[r²SCAN] Sc4CSeS2 (No. 65): volume = 17.1 Å³/atom
[GGA-PBEsol] Cu2SnTe3 (No. 36): volume = 28.0 Å³/atom
[HSE] In3AlNAs3 (No. 156), -1.2% biaxial strain in the (0001) plane: volume = 23.2 Å³/atom
[vdW-DF3-opt2] SrTe3 (No. 113): volume = 32.0 Å³/atom
[LDA] ordered PbS0.375Se0.5Te0.125 (No. 123): volume = 27.7 Å³/atom
[r²SCAN] Mn5Ga2Pb (No. 119) (remark: not the ground state): volume = 16.4 Å³/atom
[r²SCAN] Au12Zn3Cu (Im-3m): volume = 16.6 Å³/atom
[vdW-DF2] orthorhombic perovskite potassium niobium oxide: volume = 14.0 Å³/atom [lab value: volume 12.94 Å³/atom (diffraction)]
[GGA-PBEsol] Na3LuCl6 (No. 148): volume = 25.6 Å³/atom
[GGA-PBEsol] Sc2PtCu2 (No. 139), -2.4% uniaxial strain along [110]: volume = 15.5 Å³/atom
[PET-OMAD-S (machine-learned potential)] Cu2HgSnSTe3 (No. 8), +3% uniaxial strain along [010]: volume = 27.4 Å³/atom
[PET-MAD-S 1.6 (machine-learned potential)] ordered Ba0.5Sr0.5NiSn (No. 8), +1.5% biaxial strain in the (001) plane: volume = 27.0 Å³/atom
[PET-OMat-S (machine-learned potential)] AlCo2Cu5 (C2/m): volume = 11.7 Å³/atom
[CHGNet 0.3.0 (machine-learned potential)] GdY3Cu2O8 (Amm2), +2% uniaxial strain along [010]: volume = 12.9 Å³/atom
[LDA] sulphur dioxide (SO2) (No. 41), at 1.5 GPa: volume = 13.3 Å³/atom [lab value: SO2 (Aea2) at ambient pressure: volume 18.45 Å³/atom (143 K, diffraction)]
[PET-OMat-S (machine-learned potential)] Ti2Ga (Cmcm): volume = 16.3 Å³/atom [lab value: Ti2Ga (P63/mmc): volume 16.15 Å³/atom (diffraction)]
[rigid-ion Morse (force field)] Ba3Ti2O7 (No. 44), -3% biaxial strain in the (010) plane: volume = 13.8 Å³/atom
[PET-OMAD-S (machine-learned potential)] ZrTa3C4 (C2/m), -1.6% uniaxial strain along [100]: volume = 11.2 Å³/atom
[r²SCAN] SrNiPb2 (No. 63), at 3 GPa: volume = 25.4 Å³/atom
[SevenNet-0 (machine-learned potential)] ZrFeRu4 (F-43m): volume = 15.9 Å³/atom
[GGA-PBEsol] Hf8Ru3Pd (P4/mmm): volume = 18.2 Å³/atom
[PET-OMat-S (machine-learned potential)] Ge3Sn2Se5 (I4/mmm): volume = 25.3 Å³/atom
[r²SCAN] beta-cobalt: volume = 10.8 Å³/atom [lab value: volume 11.13 Å³/atom (diffraction)]
[LDA] C18H8N4O2 (No. 12), at 4 GPa: volume = 7.9 Å³/atom [lab value: C18H8N4O2 (C2/m) at ambient pressure: volume 10.04 Å³/atom (296 K, diffraction)]
[GGA-PBEsol] Sn3Ge2Si (No. 156), -0.75% biaxial strain in the (0001) plane: volume = 27.8 Å³/atom
[r²SCAN] TaMnCoAl (No. 216), +2.4% biaxial strain in the (110) plane: volume = 13.2 Å³/atom
[r²SCAN] Cd4Hg3Se3Te4 (No. 160): volume = 32.6 Å³/atom
[GGA-PBEsol] Rb4RuO4 (No. 12): volume = 20.9 Å³/atom
[GGA-PBEsol] ordered Hg0.25Cd0.75S0.25Te0.75 (No. 160): volume = 31.8 Å³/atom
[r²SCAN] Pd2Au2Sn (No. 156): volume = 18.9 Å³/atom
[mBEEF] ordered InMo0.5W0.5N3 (No. 146): volume = 12.3 Å³/atom
[HSE] magnesium hexafluorotitanate (MgTiF6) (No. 163), -3% uniaxial strain along [0001]: volume = 12.4 Å³/atom